Within HSE06, InScNP in P3m1 (+2.25% biaxial strain in the (0001) plane, other dimensions held) is found to have a calculated smallest direct gap of 1.829 eV. Within r2SCAN, monoclinic Ge₅Si₁₁ in Pm, monoclinic (+1% equibiaxial strain in (001), other strain components zero) is found to have a calculated smallest direct gap of 0.797 eV. Within HSE06, hexagonal AlBNP in P-6m2, hexagonal is found to have a calculated smallest direct gap of 1.588 eV. Within HSE06+D4, rhombohedral AlInMgO₄ in R3m, rhombohedral is found to have a calculated smallest direct gap of 4.263 eV. Within r2SCAN, trigonal AlBGa₂N₄ in P3m1, trigonal is found to have a calculated smallest direct gap of 3.345 eV. Within PW91, Hf3TiO8 in Amm2 is found to have a calculated smallest direct gap of 2.864 eV. Within r2SCAN+D3(BJ), orthorhombic AlB₃N₄ in Imm2, orthorhombic is found to have a calculated smallest direct gap of 3.360 eV. Within HSE06@PBE, tetragonal LiO₄PZn in I-4, tetragonal is found to have a calculated smallest direct gap of 7.098 eV. antifluorite Na₂O was studied in GW (G₀W₀@PBE), where its calculated smallest direct gap equals 3.485 eV. orthorhombic MoO₆W in Cmmm, orthorhombic was studied in HSE06@PBE, where its calculated smallest direct gap equals 1.849 eV. monoclinic GeHf₂O₈Zr in P2/m, monoclinic was studied in TPSS, where its calculated smallest direct gap equals 2.776 eV. Within PBE0@PBE, orthorhombic O₄SiSn in Cmmm, orthorhombic (under biaxial strain of +0.75% in the (010) plane) is found to have a calculated smallest direct gap of 4.555 eV. Within PBE, LiAgCl2 in R-3m (-2% uniaxial strain along [0001]) is found to have a calculated smallest direct gap of 2.895 eV. Within PBEsol, rhombohedral B₂CaO₆Pt in R-3, rhombohedral (under biaxial strain of +1.5% in the (10-10) plane) is found to have a calculated smallest direct gap of 2.251 eV. As measured, CsI (B2 (CsCl type), Pm-3m) has a band gap of 6.4 eV (at zero pressure). CsI in Pm-3m (on the lattice of TlI) was studied in GW (G₀W₀@PBE), where its calculated smallest direct gap equals 5.601 eV. orthorhombic MoSi₆W₂ in C222, orthorhombic (under biaxial strain of -2% in the (010) plane) was studied in HSE03 (remark: doubtful: the gap is so narrow that the bands may be crossed or inverted), where its calculated smallest direct gap equals 0.675 eV. rhombohedral BiLi₂NbO₆ in R3, rhombohedral (under biaxial strain of -1.5% in the (0001) plane) was studied in PBEsol, where its calculated smallest direct gap equals 1.709 eV. rhombohedral Br₃Cd₂Cs₂F₃ in R-3m, rhombohedral was studied in PBE0@PBE, where its calculated smallest direct gap equals 2.739 eV. SnGe5N8 in Pm (-1.2% biaxial strain in the (001) plane) was studied in PBEsol, where its calculated smallest direct gap equals 1.615 eV. monoclinic BaBiO₃ in C2/m, monoclinic was studied in r2SCAN+rVV10 (remark: doubtful: the gap is so narrow that the bands may be crossed or inverted), where its calculated smallest direct gap equals 1.019 eV. Within B3LYP, tetragonal Hf₂O₆PbSr in P4/mmm, tetragonal is found to have a calculated smallest direct gap of 4.899 eV. Within r2SCAN, monoclinic Ag₃KSe₂ in C2/m, monoclinic (under biaxial strain of -1.5% in the (010) plane) is found to have a calculated smallest direct gap of 0.362 eV. When BaO3Te (P21/m) is measured, the smallest direct gap is 3.8 eV (powder, diffuse reflectance). monoclinic BaO₃Te in P2₁/m, monoclinic was studied in PBEsol, where its calculated smallest direct gap equals 2.518 eV. tetragonal Ge₅Si₄Sn in I-4, tetragonal was studied in HSE06@PBE, where its calculated smallest direct gap equals 1.781 eV. Within HSE06@PBE, orthorhombic GeHfO₄ in Cmmm, orthorhombic is found to have a calculated smallest direct gap of 3.168 eV. Within PBEsol, In3Ga3P4Sb2 in Cm is found to have a calculated smallest direct gap of 0.170 eV. Within RPBE, rhombohedral S₈Sn₃Zr in R-3m, rhombohedral (uniaxial [0001] strain of -2%) is found to have a calculated smallest direct gap of 0.651 eV. Within PBEsol, Ga6P5As in C222 is found to have a calculated smallest direct gap of 1.393 eV. Within PBE, monoclinic GaIn₂N₃ in Cm, monoclinic (uniaxial [001] strain of +1.2%) (remark: doubtful: the gap is so narrow that the bands may be crossed or inverted) is found to have a calculated smallest direct gap of 0.031 eV. monoclinic CrO₆W in P2₁/m, monoclinic was studied in LDA, where its calculated smallest direct gap equals 1.487 eV. half-Heusler NiSnTi in F-43m, cubic (under biaxial strain of +1.5% in the (001) plane) was studied in LDA, where its calculated smallest direct gap equals 1.050 eV. When La2O3 (C-form, Ia-3) is measured, the optical gap is 5.6 eV (film, onset of strong absorption, UV absorption edge). hexagonal La₂O₃ (under biaxial strain of -4.5% in the (11-20) plane) was studied in GW (G₀W₀@PBE), where its calculated smallest direct gap equals 5.219 eV.